Computed values

When MgFeSn [P4/nmm] (FM configuration) is calculated with TM, the largest atomic spin magnetic moment is 2.402 Bohr magnetons.
When Ca2NiN2 [I4/mmm] is calculated with mBJ, the largest atomic spin magnetic moment is 1.213 Bohr magnetons.
We ran PBEsol+SOC on fluorite americium dioxide (+2.25% (001) biaxial strain, out-of-plane dimension fixed) and found that its largest atomic spin magnetic moment is 4.885 Bohr magnetons and its highest atom-resolved orbital moment mL in absolute value is 1.675 Bohr magnetons.
We ran optB88-vdW+U on C12H24MnN6O2S4 [P2_1/c] (4 GPa) and found that its largest atomic spin magnetic moment is 4.540 Bohr magnetons.
When Ag2FeSe2O6 [R-3m] is calculated with HSE06 (remark: not the ground state), the largest atomic spin magnetic moment is 3.672 Bohr magnetons.
When CrGaSe3 [P21/m] (spins ferromagnetic) is calculated with rev-vdW-DF2, the largest atomic spin magnetic moment is 2.933 Bohr magnetons.
When Fe2As2N3Br3 [P1] is calculated with PBEsol+SOC, the largest atomic spin magnetic moment is 3.035 Bohr magnetons and the highest atom-resolved orbital moment mL in absolute value is 0.020 Bohr magnetons.
We ran MS1 on triuranium octaoxide [Cmmm] (biaxial ε∥ = +1.5%, (010) plane) and found that its largest atomic spin magnetic moment is 0.929 Bohr magnetons, its energy relative to the unstrained structure is 5.964 meV/atom and its mean in-plane stress σ∥ (positive = tensile) is 4.808 GPa.
When CsCuIrCl6 [P312] is calculated with HLE17, the largest atomic spin magnetic moment is 0.373 Bohr magnetons.
We ran mTASK on K2NiCl5 [I4mm] (on the lattice of Rb2NiCl5) and found that its largest atomic spin magnetic moment is 0.930 Bohr magnetons.
We ran HSE06 on Mn3Cu3Se8 [R-3m] (spins parallel) and found that its largest atomic spin magnetic moment is 3.593 Bohr magnetons.
When KOsOCl4 [C2/m] is calculated with HSE06+D3(BJ) (remark: doubtful: the k-mesh, or the interpolation on it, may be too coarse), the largest atomic spin magnetic moment is 0.749 Bohr magnetons.
When RbCrSe2O8 [P-3] (spins parallel) is calculated with HSE06, the largest atomic spin magnetic moment is 2.838 Bohr magnetons.
When Sr2UCoO6 [Fm-3m] is calculated with LDA (VWN), the largest atomic spin magnetic moment is 1.587 Bohr magnetons.
We ran r2SCAN on TiVF6 [I4/mmm] and found that its largest atomic spin magnetic moment is 2.401 Bohr magnetons.
We ran LDA on Sc2ZrCo3 [P4/mmm] and found that its largest atomic spin magnetic moment is 0.000 Bohr magnetons.
When Ba2MnO3 [P-3m1] is calculated with rMS-RPBEl, the largest atomic spin magnetic moment is 4.546 Bohr magnetons.
When Fe2S3N [C2/m] (C2/m site ordering, fraction of unlike pairs = 0%) is calculated with HSE12s, the largest atomic spin magnetic moment is 1.907 Bohr magnetons.
We ran PBEsol on NaTbSe2 [R-3m] (biaxial ε∥ = -1.5%, (11-20) plane) and found that its largest atomic spin magnetic moment is 5.759 Bohr magnetons, its energy relative to the unstrained structure is 3.132 meV/atom and its mean in-plane stress σ∥ (positive = tensile) is -1.295 GPa.
We ran PBEsol on Nd2CN2O2 [P-3m1] and found that its largest atomic spin magnetic moment is 2.831 Bohr magnetons.
When MgCoZn2O6 [R3] (at 5 GPa) is calculated with LDA, the largest atomic spin magnetic moment is 1.160 Bohr magnetons.
When Fe6GeO8 [Fm-3m] (at 6 GPa) is calculated with HSEsol, the largest atomic spin magnetic moment is 2.017 Bohr magnetons.
We ran HSE12s on MgV5O12 [C2] (+2% strain along the [100] axis, no transverse cell relaxation) and found that its largest atomic spin magnetic moment is 2.337 Bohr magnetons, its energy relative to the unstrained structure is 1.810 meV/atom and its uniaxial tensile stress (negative in compression) is 2.129 GPa.
We ran r2SCAN+D3(BJ) on VCdBr4 [C2/m] (up-up-down spin configuration) and found that its largest atomic spin magnetic moment is 2.559 Bohr magnetons and its total energy difference ΔE relative to the FM-initialised state is -1.198 meV per V atom.
We ran r2SCAN+D3(BJ) on orthorhombic copper germanate (under +4.5% shear between [001] and [100]) and found that its largest atomic spin magnetic moment is 0.693 Bohr magnetons and its τ_shear is 1.246 GPa.
We ran HSE06 on ZrNb2VN4 [P2/m] (AFM, alternating (010) planes) and found that its largest atomic spin magnetic moment is 2.203 Bohr magnetons.
In experiments on Sr2NiWO6 (I4/m), the ordered moment is 1.9 μB (for Ni, give or take 0.2, at 1.5 K, by neutron diffraction, on a powder). When strontium nickel tungstate [I4/m] (-1% [001] uniaxial strain) is calculated with mBJ, the largest atomic spin magnetic moment is 1.798 Bohr magnetons.
When BeMnO2 [I-42d] (on the lattice of BeMgO2) is calculated with PBEsol+U+SOC, the largest atomic spin magnetic moment is 4.533 Bohr magnetons and the highest atom-resolved orbital moment mL in absolute value is 0.000 Bohr magnetons.
When Ca3FeNb2O9 [P-3m1] is calculated with sX-LDA, the largest atomic spin magnetic moment is 4.417 Bohr magnetons.
When Mn3S2Se [P6_3mc] is calculated with HSE06, the largest atomic spin magnetic moment is 4.553 Bohr magnetons.
In experiments on NpBi (Fm-3m), the ordered moment is 2.42 μB (for Np). When neptunium bismuthide [Fm-3m] is calculated with r2SCAN, the largest atomic spin magnetic moment is 3.914 Bohr magnetons.
Experimentally, BiFeO3 (R3c) has an ordered moment of 3.75 μB (for Fe). We ran r2SCAN+rVV10 on tetragonal BFO and found that its largest atomic spin magnetic moment is 3.935 Bohr magnetons.